| Compound | Symmetry | Case | lab value | Method | Remark | Result |
|---|---|---|---|---|---|---|
| ordered Hf$_{2.5}$Ti$_{0.5}$C$_2$N | C2/m | - | - | r²SCAN | - | energy of formation -1.48 eV/atom |
| Mg$_2$V$_2$O$_7$ | P-1 | uniaxially strained by -0.5% along [010] | - | r²SCAN | doubtful | hole mass (harmonic mean over directions) 2.539 m_e |
| CO$_2$ | P4$_2$/mnm | - | CO2 (Pa-3): volume = 14.82 Å³/atom (150 K, diffraction) | MACE-MPA-0+D3(BJ) (machine-learned potential) | doubtful: it relaxed to a cell whose proportions differ from the given one's by over 8% | volume 17.1 Å³/atom |
| RbIrPO$_6$ | P312 | - | - | HSE06 | - | largest spin moment on one atom 0.741 μB |
| Ge10Sn3SiC2 | Cm | +3.6% uniaxial strain along [010] | - | r²SCAN | - | volume 21.9 Å³/atom |
| Au$_4$Zn$_2$Al | I4/mmm | (001) biaxial strain, ε = +1.6% | - | r²SCAN | doubtful | energy relative to the unstrained cell 1.576 meV/atom |
| WTa5Ti2 | P-4m2 | - | - | HSE06 | - | elastic constant C33 259.0 GPa; elastic constant C44 59.34 GPa; Poisson's ratio (Hill average) 0.374; longitudinal speed of sound in a polycrystal 4.443 km/s; transverse speed of sound in a polycrystal 1.994 km/s; elastic Debye temperature 257.3 K |
| Ag2 Be1 Sn1 Te4 | #40 | - | - | r²SCANh | - | theoretical band gap 0.55 eV |
| BaYAgSe$_3$ | Cmcm | - | - | HSE06 | - | theoretical band gap 2.14 eV |
| Hf$_2$Ti$_2$SnS$_{10}$ | C2/m | - | - | r²SCAN+D3(BJ) | - | energy of formation -1.47 eV/atom |
| HfZrVN$_2$ | Cm | - | - | PBEsol | - | energy of formation -1.51 eV/atom |
| HfVSe$_2$Te$_2$ | Cm | - | - | MS-PBEl | - | theoretical band gap 0.00 eV |